Simulation summary

KPd3Pb2 (P6/mmm); r2SCAN meta-GGA; net magnetic moment μ 0.00 μB/atom
CsK3Se (Pm-3m); DFT (PBE); net magnetic moment μ 0.00 μB/atom
HfMnSb (P63/mmc); r2SCAN meta-GGA; mass density 10.36 g cm⁻³; ΔE vs. competing phases 141 meV per atom; cohesive energy 4.32 eV per atom; Fermi-level density of states 0.56 per eV per atom
Sr2MgIrO6 (I4/m); r2SCAN meta-GGA; calculated min. direct gap 0.66 eV
Th3ON2Te3 (P-4m2); HSE06 hybrid DFT; calculated min. direct gap 0.33 eV
KH2AsO4 (Cc); r2SCAN+rVV10; formation energy per atom -1.50 eV per atom [lab value: KH2AsO4 (I-42d): formation enthalpy = -271.5 kcal/mol (298 K)]
MnFe2B (Pnma); DFT (PBE); formation energy per atom -0.20 eV per atom
Mn2TiBr7 (Cm); r2SCAN meta-GGA; volume per atom 29.1 Å^3/atom
Sc2BeSi2 (P4/mbm); r2SCAN meta-GGA; incompressibility 104 GPa
alpha-Bi2O3 (P21/c); r2SCAN+U; volume per atom 16.7 Å^3/atom [lab value: volume = 16.47 Å³/atom (diffraction)]
SrLaCu4 (F-43m); DFT (PBEsol); mass density 7.34 g cm⁻³; Fermi-level density of states 0.71 per eV per atom
Ba4Ti2O7 (C2/m); r2SCAN meta-GGA (remark: the magnetic order is undecided); largest atomic magnetic moment 0.34 Bohr magnetons; magnetization 0.09 T; abs((N_↑ − N_↓)/(N_↑ + N_↓)) at EF 33 %; E(lowest non-FM order) − E(FM) 0.0 meV per magnetic atom